crystal & symmetry & case & theory & remark & result & experiment \\
\hline
fcc cobalt monohydride & - & - & HSE & - & largest spin moment on one atom 1.611 μB & ordered moment 1.3 μB (powder, for Co) \\
AlCd$_4$CrO$_7$ & P6$_3$/mmc & - & PBE+U & - & largest spin moment on one atom 3.090 μB & - \\
Cr$_2$Lu$_{12}$Sn$_3$ & I4/mmm & - & GGA-PBE & - & largest spin moment on one atom 0.000 μB & - \\
FeLaO$_4$Sr & Cmcm & - & GGA-PBE & doubtful & largest spin moment on one atom 2.985 μB & FeLaO4Sr (K2NiF4 type, I4/mmm): ordered moment 4.96 μB (single crystal, for Fe) \\
Fe$_2$GaO$_4$ & Imma & +0.5% (100) biaxial strain & WC & - & largest spin moment on one atom 3.639 μB & - \\
L21 Co$_2$FeSi & - & - & GGA-PBEsol & - & largest spin moment on one atom 2.667 μB; Poisson's ratio (Hill average) 0.338; longitudinal speed of sound in a polycrystal 6.620 km/s; transverse speed of sound in a polycrystal 3.276 km/s; elastic Debye temperature 497.4 K & ordered moment 2.6 μB (L2_1 full Heusler, for Fe, 300 K, XMCD at L2) \\
cobalt(II) bromide (CoBr$_2$) & - & two-dimensional crystal, +2.4% uniaxial strain along the shortest lattice vector, other dimensions fixed & optB88-vdW & - & largest spin moment on one atom 2.395 μB & - \\
double perovskite Ba$_2$CaIrO$_6$ & - & uniaxial [001] strain of +1.6% & r²SCAN & not the ground state & largest spin moment on one atom 0.000 μB & - \\
F$_7$MnTlV & Cmcm & - & PBE+U & - & largest spin moment on one atom 4.660 μB & - \\
copper(II) orthovanadate (Cu$_3$V$_2$O$_8$) & P$\bar{1}$ & - & r²SCAN & - & largest spin moment on one atom 0.610 μB & - \\
eskolaite (chromia) & - & - & LAK & - & largest spin moment on one atom 2.768 μB & ordered moment 2.48 μB (for Cr, by spherical neutron polarimetry) \\
IrNa$_4$O$_6$Ru & C2 & pressure: 2 GPa & GGA-PBEsol & - & largest spin moment on one atom 1.155 μB & - \\
O3-sodium chromite & - & uniaxial [1$\bar{1}$00] strain of -3% & DFT-LDA & not the ground state & largest spin moment on one atom 2.989 μB; energy relative to the unstrained cell 7.998 meV/atom; uniaxial stress, positive in tension -8.737 GPa & - \\
AgF$_6$LiMn & P$\bar{3}$ & - & PBE+U & - & largest spin moment on one atom 3.040 μB & - \\
Gd3La5Ir2Pb2 & F-43m & - & PBE+U & - & largest spin moment on one atom 6.970 μB & - \\
NaMnH3 & Pm-3m & -1.5% biaxial strain in the (111) plane & MS2 & not the ground state & largest spin moment on one atom 3.957 μB & - \\
orthorhombic yttrium chromite & - & applied [100]–[001] shear of +1.2% & GGA-PBE & not the ground state & largest spin moment on one atom 2.929 μB & unstrained YCrO3 (orthorhombic perovskite, Pnma): ordered moment 3 μB (for Cr, neutron diffraction) \\
ordered Sr$_{1.5}$Ca$_{0.5}$MnO$_4$ & P4mm & - & r²SCAN & - & largest spin moment on one atom 2.770 μB & - \\
gold chromium sulfide AuCrS2 & R-3m & - & GGA-PBEsol & - & largest spin moment on one atom 2.555 μB & - \\
CsScCoF6 & Imma & - & r²SCAN & - & largest spin moment on one atom 2.760 μB & - \\
Br$_3$CsTi & P6$_3$/mmc & +3% (0001) biaxial strain & PW91 & doubtful: the k-mesh, or the interpolation on it, may be too coarse & largest spin moment on one atom 1.238 μB & - \\
VSeTe & - & sheet, +0.5% biaxial strain in its plane & AM05 & - & largest spin moment on one atom 1.216 μB & - \\
Co$_5$Ru$_3$Ti$_2$V$_2$ & P6$_3$/mmc & - & GGA-PBE & - & largest spin moment on one atom 1.120 μB & - \\
Ag2Co2O3 & P21/c & - & r²SCAN & - & largest spin moment on one atom 2.560 μB & - \\